Calculated properties

DFT (LDA) gives IrPd3 (P-6m2) a density of states at the Fermi level of 1.779 states/eV per atom. revPBE gives an atomically thin sheet of TiSnS2Se2 (in-plane εxx = εyy = +4.5%) a density of states at the Fermi level of 0.240 states/eV per atom. optB88-vdW gives CoMn3Te4 (C2/m) a density of states at the Fermi level of 0.624 states/eV per atom, a spin polarisation near the Fermi level of 45.38 % and a largest spin moment on one atom of 3.838 μB. DFT-PBEsol predicts that VWO5 (I4mm) has a density of states at the Fermi level of 0.316 states/eV per atom. PW91 gives Pd2HgAg (C2/m) (+2% biaxial strain parallel to (010)) a density of states at the Fermi level of 0.466 states/eV per atom and a mean Fermi velocity of 6.404 10⁵ m/s. LDA (VWN) gives Mn2FeCo (P4/mmm) (uniaxial strain ε = -1% along [001]) a density of states at the Fermi level of 1.084 states/eV per atom, a mean Fermi velocity of 2.105 10⁵ m/s, a spin polarisation near the Fermi level of 70.55 % and a largest spin moment on one atom of 2.104 μB. DFT (r2SCAN) predicts that TaMoC2 (P-6m2) (external pressure of 3 GPa) has a density of states at the Fermi level of 0.355 states/eV per atom and a mean Fermi velocity of 4.904 10⁵ m/s. DFT (LDA) predicts that Pb2TiVO6 (Pmm2) has a density of states at the Fermi level of 0.288 states/eV per atom. PBE+D3(BJ) gives TiMoSe2S2 (P-6m2) (fixed WMoSe2S2 cell) a density of states at the Fermi level of 0.265 states/eV per atom. DFT-PBE gives Si7C (P3m1) (uniaxial strain ε = -0.8% along [11-20]) a density of states at the Fermi level of 0.091 states/eV per atom, an energy relative to the unstrained cell of 0.509 meV/atom and a uniaxial stress, positive in tension of -1.112 GPa. DFT (r2SCAN) predicts that Ni2InAs (Pmn21) has a density of states at the Fermi level of 0.336 states/eV per atom. DFT-PBEsol predicts that MgPb (R-3m) (on the lattice of InPb) has a density of states at the Fermi level of 0.464 states/eV per atom, a shear modulus (Hill average) of 8.13 GPa, a Young's modulus (Hill average) of 22.05 GPa, an elastic constant C11 of 49.90 GPa, an elastic constant C12 of 21.51 GPa and an elastic constant C13 of 16.58 GPa. LAK gives ordered Pb3P0.5As1.5 (R-3m) (remark: doubtful) a density of states at the Fermi level of 0.089 states/eV per atom. DFT-PBE gives fcc Pd a density of states at the Fermi level of 2.573 states/eV per atom, a mean Fermi velocity of 2.518 10⁵ m/s, a shear modulus (Hill average) of 42.82 GPa, a Young's modulus (Hill average) of 118.4 GPa, an elastic constant C11 of 200.6 GPa and an elastic constant C12 of 152.8 GPa. As measured, it has a shear modulus of 43 GPa (polycrystal, 298 K, coarse-grained, ultrasonic), a Young's modulus of 113 GPa (fcc), a C11 of 227.1 GPa (cubic, single crystal) and a C12 of 176.1 GPa (0 K, low-temperature limit). DFT-PBEsol gives AlBSb2 (P3m1) a density of states at the Fermi level of 0.086 states/eV per atom. revPBE gives Pb2CGe (R3m) a density of states at the Fermi level of 0.286 states/eV per atom. DFT-PBE predicts that KYCr2O6 (P4/mmm) has a density of states at the Fermi level of 0.356 states/eV per atom, a spin polarisation near the Fermi level of 100 % and a largest spin moment on one atom of 1.570 μB. PBE+rVV10L gives TiV3O6 (R3) a density of states at the Fermi level of 0.621 states/eV per atom, a spin polarisation near the Fermi level of 33.25 % and a largest spin moment on one atom of 1.564 μB. DFT-PBE gives TiNbGeSi3 (C2) (+1% uniaxial strain along [100], other dimensions held) a density of states at the Fermi level of 0.252 states/eV per atom. DFT-PBEsol gives CoPdSi2 (P21) a density of states at the Fermi level of 0.442 states/eV per atom. revPBE+D3(BJ) gives ordered AlP0.5Sb0.5 (R-3m) a density of states at the Fermi level of 0.348 states/eV per atom. DFT-PBEsol predicts that CoSi (Pnma) has a density of states at the Fermi level of 0.636 states/eV per atom and an energy relative to the Pmmn structure of -94.99 meV/atom. DFT (r2SCAN) gives TaVO4 (Cmmm) (+1.6% biaxial strain parallel to (001)) a density of states at the Fermi level of 0.293 states/eV per atom, a spin polarisation near the Fermi level of 100 % and a largest spin moment on one atom of 1.842 μB. LDA+SOC predicts that NbSSe (P63mc) has a density of states at the Fermi level of 0.994 states/eV per atom.